DFT results

With MS2, we obtain for ordered Sn0.75Ge0.25O2 (C2/m) (remark: doubtful: it includes the strain energy of another functional's geometry) a formation energy of -1.88 eV per atom.
Calculations on C36 Laves phase NbCo2 (at 20 GPa) with DFT (PBEsol) yield a volume of 11.5 Å³ per atom. In the lab, NbCo2 (Fd-3m) at ambient pressure shows a volume of 12.95 Å³/atom (diffraction).
Calculations on SmPtSi3 (I4mm) (ε_biax = -0.5% in the (001) plane) with DFT (PBE) yield a density of states within about 0.2 eV of the Fermi level of 1.756 states/eV per atom, a spin polarisation near the Fermi level of 83.79 %, a largest spin moment on one atom of 5.391 μB, an energy relative to the unstrained cell of 0.500 meV/atom and a mean in-plane stress, positive in tension of -0.818 GPa.
With GFN1-xTB (tight binding), we obtain for Ga4N3Sb (P3m1) a volume of 16.0 Å³ per atom.
Calculations on LaCu2Si (R-3m) with PW91 yield a formation energy of -0.39 eV per atom.
Calculations on SnPtSe4 (P-3m1) with DFT (PBE) (remark: doubtful: it includes the strain energy of another functional's geometry) yield a formation energy of -0.34 eV per atom.
With MACE-MPA-0 (machine-learned potential), we obtain for TiGeSi2N4O2 (P1) (uniaxial [010] strain of +1.2%) a volume of 13.6 Å³ per atom.
With DFT (LDA), we obtain for Fe3NiB2 (Fmm2) (ε_biax = +1% in the (001) plane) a density of states within about 0.2 eV of the Fermi level of 1.044 states/eV per atom, a spin polarisation near the Fermi level of -27.38 %, a largest spin moment on one atom of 1.632 μB, an energy relative to the unstrained cell of 1.927 meV/atom and a mean in-plane stress, positive in tension of 3.408 GPa.